Simulation summary

ZrSi in F-43m (at 12 GPa) was studied in r2SCAN meta-GGA, where its density of states N(E) averaged over approximately E_F ± 0.2 eV equals 0.535 states/eV per atom.
BiAg2PO6 in R3 (-1.2% [0001] uniaxial strain) was studied in DFT-LDA, where its strain energy per atom equals 0.226 meV/atom and its uniaxial stress (tension positive) equals -0.208 GPa.
Within GFN1-xTB (tight binding), Ag3LiCl4 in P-43m ((001) biaxial strain, ε = -3%) is found to have an average volume per atom of 24.3 Å³ per atom.
Within DFT (PBEsol), Ga3InN3As in P3m1 (+1.2% [0001] uniaxial strain) is found to have a density of states N(E) averaged over approximately E_F ± 0.2 eV of 0.117 states/eV per atom, a strain energy per atom of 1.010 meV/atom and a uniaxial stress (tension positive) of 2.135 GPa.
Within DFT (PBEsol), BiBO3 in Pnma (P = 3 GPa) is found to have an average volume per atom of 11.3 Å³ per atom. Experimentally, BiBO3 (P21/c) at ambient pressure has a volume of 13.07 Å³/atom (diffraction).
Within LAK, HfMg2GeO6 in R3 (remark: doubtful) is found to have a directionally averaged hole effective mass (harmonic mean) of 1.737 m_0.
Mg2SSe in R-3m ((11-20) biaxial strain, ε = +2.4%) was studied in PBEsol+D3(BJ), where its effective mass of electrons equals 0.31 m_0.
Within PBE+D3(BJ), AlB7N8 in Imm2 is found to have an average volume per atom of 9.5 Å³ per atom.